| Crystal | Space group | System | measured | Method | Remark | Result |
|---|---|---|---|---|---|---|
| Ca3SnPb2Te6 | No. 12 | - | - | HSE | - | volume 33.2 Å³/atom |
| Ba3Al2Zn | No. 123 | - | - | GGA-PBEsol | - | bulk modulus 26 GPa |
| MgNi2Ga | No. 123 | - | - | vdW-DF2 | without LO-TO splitting | highest zone-center phonon 280 cm-1 |
| Ga5Sb3N6As2 | P3m1 | - | - | GGA-PBEsol | - | density 6.170 g/cm³; mean distance to the nearest neighbour 2.105 Å; lattice constant a 3.269 Å; lattice constant c 27.56 Å; mean distance from the Sb site to its first shell of neighbours 2.384 Å |
| spinel CdIn2O4 | Fd-3m | +2% biaxial strain in the (110) plane, other dimensions held | - | HSE | - | calculated band gap 2.31 eV |
| HfSnO4 | No. 119 | (110) in-plane biaxial strain of +1.6% | - | GGA-PBEsol | - | energy relative to the unstrained cell 3.684 meV/atom; mean in-plane stress, positive in tension 2.786 GPa |
| SrMgPtSi2 | No. 22 | - | - | DFT-LDA | - | density of states within about 0.4 eV of the Fermi level 0.363 states/eV per atom |
| MgCd3Hg2S6 | No. 156 | ε_[11-20] = -0.8%, uniaxial | - | HSE | - | calculated smallest direct gap 1.335 eV; energy relative to the unstrained cell 0.266 meV/atom; uniaxial stress, positive in tension -0.422 GPa |
| TaMoW2 | No. 225 | - | - | GGA-PBEsol | - | bulk modulus 284 GPa |
| Mg2AlNbO6 | No. 225 | - | - | GGA-PBEsol | - | lowest optical phonon at the zone centre (negative if imaginary) -309.1 cm⁻¹ |
| ordered GaTe0.5Se0.5 | No. 160 | (0001) in-plane biaxial strain of +1.5% | GaTe0.5Se0.5 (alloy, monoclinic, C2/m): band gap 1.8 eV (nanostructure, photoluminescence) | DFT-LDA | - | calculated band gap 0.16 eV |
| Zn2PAt | No. 122 | - | - | r²SCAN | - | electron effective mass 0.12 m_e |